Compound & Space group & Case & Theory & Remark & Result & measured \\
\hline
β-Sn & I41/amd & - & DFT-PBEsol & - & lattice constant a 5.825 Å; lattice constant c 3.167 Å; density 7.337 g/cm³; mean distance to the nearest neighbour 3.018 Å; shortest distance between two atoms 3.018 Å & a = 5.83, c = 3.182 Å (beta-Sn, tetragonal, powder, XRD), density 7.298 g/cm³ (β (white, tetragonal)) \\
ZrMoS4 & P-6m2 & Bi substituting for Mo, 1 in 4 & DFT-PBEsol & doubtful: it includes the strain energy of another functional's geometry & substitution energy 3.94 eV & - \\